lutetium trifluoride (P3̄m1), -1.2% uniaxial strain along [0001] by PBE (remark: doubtful; without LO-TO splitting) → ω_max(Γ) 448 cm-1; vs expt.: unstrained LuF3 (Pnma): highest zone-centre phonon 528 cm⁻¹ (295 K, polarized Raman)
LiMnF₃ (R3̄c) by PBE (remark: not the ground state) → enthalpy of formation -2.58 eV/atom
Al3PAs2 (I-4m2) by PBEsol → orientationally averaged effective hole mass (harmonic average) 0.268 m_0, VRH shear modulus G 41.40 GPa, E_Hill 105.3 GPa, elastic stiffness c11 140.6 GPa, elastic stiffness c12 32.35 GPa
ordered Hf₀.₂₅Ti₀.₇₅Si₂ (C222), +2% biaxial strain in the (001) plane by LDA → mean atomic volume 14.5 Å³/atom
calcium manganate (I4/mcm) by r2SCAN (remark: doubtful) → effective mass of electrons 0.37 m_0
TaW₂MoS₈ (P6̄m2) by GFN1-xTB (tight binding) → DOS within ~0.4 eV of E_F 0.236 states/eV per atom, VRH shear modulus G 28.81 GPa, E_Hill 74.59 GPa, elastic stiffness c11 176.6 GPa, elastic stiffness c12 43.57 GPa, elastic stiffness c13 13.82 GPa
TmYAg₂ (Fm3̄m), -0.75% biaxial strain in the (111) plane by PBE → theoretical electronic band gap 0.00 eV
KSrCO3F (P-6m2), +1.5% uniaxial strain along [0001], other dimensions held by PBEsol → effective mass of electrons 0.61 m_0
Ir₂NiSi₆ (Immm) by PBE → mean atomic volume 14.9 Å³/atom
parkerite-type Ni₃Bi₂S₂ by SevenNet-0 (machine-learned potential) → enthalpy of formation -0.31 eV/atom
lanthanum yttriate (P3m1), -1.2% biaxial strain in the (0001) plane by rev-vdW-DF2 → strain-induced change in total energy 3.677 meV/atom, average in-plane stress (tensile positive) -3.203 GPa
CuSbSe2 (P4mm) by rev-vdW-DF2 → DOS within ~0.2 eV of E_F 0.241 states/eV per atom, avg. Fermi velocity v_F 9.173 10⁵ m/s
Ga₃N₂Sb (P6₃mc) by PW91 → DOS within ~0.4 eV of E_F 0.195 states/eV per atom
VReIr₆ (P6̄m2), +0.75% biaxial strain in the (10-10) plane by PBE → DOS within ~0.2 eV of E_F 0.690 states/eV per atom, strain-induced change in total energy 3.435 meV/atom, average in-plane stress (tensile positive) 5.128 GPa
InAl₂BP₄ (P3m1), -0.75% uniaxial strain along [0001] by GFN1-xTB (tight binding) → frequency of the lowest Γ-point optical mode (negative values denote imaginary frequencies) 40.60 cm-1
GaAl₆P₇ (Cm), -3% biaxial strain in the (010) plane by r2SCAN → effective mass of electrons 0.33 m_0